Task: estimate the LAK result for zinc-blende indium monoantimonide (F-43m, No. 216).
Answer: volume 38 Å³/atom
Measurements on InSb (F-43m) find a volume of 33.98 Å³/atom (diffraction).

Task: estimate the SevenNet-l3i5 (machine-learned potential) result for KCaZrTaO₆ (F-43m, No. 216).
Answer: volume 14 Å³/atom

Task: estimate the r2SCAN+rVV10 result for GaNbC2 (P63mc).
Answer: volume 13 Å³/atom

Q: What does r²SCAN give for Ba₂SbPO₆ (Fm-3m, No. 225)?
A: The volume is 13 Å³/atom.

Q: What does MACE-MPA-0 (machine-learned potential) give for CsBiNb₂O₇ (P4/mmm, No. 123)?
A: The volume is 16 Å³/atom.

Task: estimate the GFN1-xTB (tight binding) result for Ga3AlAs4 (Amm2) (at 4 GPa).
Answer: volume 22 Å³/atom

Q: What does r²SCAN give for Bi₂RuFeO₆ (R3, No. 146) (+1.6% strain applied along the [0001] axis)?
A: The volume is 13 Å³/atom.

Task: estimate the PBEsol result for ordered Ta₁.₅Nb₁.₅VN₄ (P3m1, No. 156) (-0.8% isotropic strain within the (0001) plane).
Answer: volume 10 Å³/atom

Task: estimate the r²SCAN result for 4H-SiC (P63mc) (+0.75% biaxial strain in the (0001) plane).
Answer: volume 11 Å³/atom
In the lab, unstrained SiC (R3m) shows a volume of 10.33 Å³/atom (diffraction).

Task: estimate the PET-OMAD-S (machine-learned potential) result for GaInAsSb (P3m1) (+0.75% biaxial strain in the (0001) plane).
Answer: volume 29 Å³/atom

Task: estimate the MACE-MPA-0 (machine-learned potential) result for PtCu₂ (I4/mmm, No. 139) (remark: doubtful: it relaxed to a cell whose proportions differ from the given one's by over 8%).
Answer: volume 13 Å³/atom

Q: What does r²SCAN give for cubic perovskite KNiF3 (Pm-3m) (-1.5% biaxial strain in the (001) plane)?
A: The volume is 12 Å³/atom.